Computed values

Pd2Ti in I4/mmm by GGA-PBEsol -> formation enthalpy -0.64 eV/atom
diantimony trioxide in Pccn by r²SCAN -> mass density 5.66 g/cm³, decomposition energy (negative if stable) -55 meV/atom, cohesive energy (E_coh) 4.13 eV/atom [observed: density 5.8 g/cm³ (valentinite); Sb2O3 (phase not stated): cohesive energy 4.0547 eV per atom (0 K)]
BaBr3Cu in Ama2 by r2SCAN+rVV10 -> formation enthalpy -1.61 eV/atom
indium monoselenide in C2/m by HSE -> calculated band gap 1.83 eV [observed: InSe (layered): band gap 1.29 eV (indirect)]
CsClF2 in P4/mmm by r²SCAN -> mass density 3.36 g/cm³, decomposition energy (negative if stable) 48 meV/atom, cohesive energy (E_coh) 2.74 eV/atom
L10 InMg by r²SCAN -> volume per atom 22.6 Å^3/atom [observed: volume 23.03 Å³/atom (diffraction)]
Ge2Pd2Th in I4/mmm by GGA-PBEsol -> electrical resistivity anisotropy ratio (max/min) 2.43, phonon-limited electrical resistivity at 300 K in the lowest-resistivity direction 13.42 micro-ohm cm, line resistivity at 8 nm linewidth and 300 K (square cross-section) 22.0 micro-ohm cm, Drude scattering time τ at 300 K 9.2 fs, PBEsol plasma energy 4.90 eV, ρph(77 K) from Ziman's resistivity formula 4.55 micro-ohm cm
BaK2Nb3O9 in P4/mmm by r²SCAN -> volume per atom 13.1 Å^3/atom
Ca2Nb2O7 in P21 by evGW0 from r2SCAN -> Eg^dir (evGW₀) 5.37 eV
NaS2Zr in P-3m1 by r²SCAN -> volume per atom 20.1 Å^3/atom
L12 Pt3Y in Pm-3m by r²SCAN -> volume per atom 17.2 Å^3/atom [observed: volume 16.84 Å³/atom (diffraction)]
calcium cyanamide in R-3m by r2SCAN+rVV10 -> mass density 2.32 g/cm³, decomposition energy (negative if stable) -451 meV/atom, cohesive energy (E_coh) 5.94 eV/atom [observed: density 2.29 g/cm³ (given as specific gravity)]
Y2S3 in R-3c by PET-OMAD, Reuss's bound at 300 K (on a structure that the potential relaxed and DFT didn't) -> Reuss bulk modulus at 300 K from a machine-learning interatomic potential 74 GPa
ordered Ge0.75Si0.25AsSe in Pnn2 by r2SCAN+rVV10 -> mass density 4.69 g/cm³, decomposition energy (negative if stable) 11 meV/atom, cohesive energy (E_coh) 3.57 eV/atom
bismuth trisulfide in P63mc by HSE -> calculated band gap 1.36 eV [observed: Bi2S3 (orthorhombic, Pnma): band gap 1.3 eV]
KBi2SbO6 in R3 by r²SCAN -> net magnetization 0.00 μ_B/atom
Cs3O3Sb in P213 by r²SCAN -> mh* along the heaviest direction 4.45 m_e, VB1–VB2 splitting at the VBM 0.00 eV, minimum CB to CB+1 separation ΔE_min around the CBM 0.00 eV, minimum VB1–VB2 splitting over states near the VBM 0.00 eV, abs(Ec↑ − Ec↓) 0.00 eV, abs(Ev↑ − Ev↓) 0.00 eV
LiSbO3 in R3c by r2SCAN, of the electrons alone, at long wavelengths -> index of refraction 1.979, optical birefringence 0.042
LiSrBiTe in I4/mmm by r2SCAN+rVV10 -> mass density 6.09 g/cm³, decomposition energy (negative if stable) 26 meV/atom, cohesive energy (E_coh) 3.36 eV/atom, electronic density of states at the Fermi level N(EF) 0.17 per eV per atom
BeB2Te4 in I-4 by r2SCAN, of the electrons alone, at long wavelengths -> optical birefringence 0.054, index of refraction 3.089
HfMgN2 in I41/amd by r2SCAN+rVV10 -> conduction-band density of states effective mass 0.37 m_e, m*e along the lightest axis 0.20 m_e, m*e along the heaviest axis 1.36 m_e, energy separation to the next conduction band at the CBM 2.43 eV, density of states effective mass of holes mdh 1.35 m_e, lowest hole effective mass in any crystal direction 0.59 m_e
niobium tin carbide MAX phase in P63/mmc by r²SCAN -> current spin polarisation (positive for majority spin) 0.0 %, ħω_p (minimum over directions) 3.82 eV, largest plasma energy ħω_p along any direction 6.06 eV, product of bulk resistivity and electron mean free path 11.8 10⁻¹⁶ Ω m², resistivity–mean free path product along the most favorable axis 9.7 10⁻¹⁶ Ω m², ρ × λ (worst-case axis) 20.8 10⁻¹⁶ Ω m²
AsMgNi in Pnma by r2SCAN, for the best-conducting or the mean polarisation -> ħω_p of the lowest plasmon (most conductive polarisation or polarisation average) 18.05 eV
LaBiTa2O8 in P1 by r2SCAN+rVV10 -> volume per atom 13.5 Å^3/atom